When Mn2Pt5Cu [Cmmm] (pH: 0) is calculated with a Pourbaix diagram (r2SCAN, with tabulated energies of ions and oxides), the driving force to decompose in water at pH 0 and 0.7 V is 0.68 eV per atom, the share of its atoms other than O and H that dissolve or leave as gas at pH 0 and 0.7 V is 38 % and the volume of the solids with oxygen that it turns into at pH 0 and 0.7 V, over its own is 0.0. When Mg₂Pt₆B [Fm3̄m, cubic] (pH: 0) is calculated with a Pourbaix diagram (r2SCAN, with tabulated energies of ions and oxides), the driving force to decompose in water at pH 0 and 0.7 V is 1.30 eV per atom, the share of its atoms other than O and H that dissolve or leave as gas at pH 0 and 0.7 V is 33 % and the volume of the solids with oxygen that it turns into at pH 0 and 0.7 V, over its own is 0.0.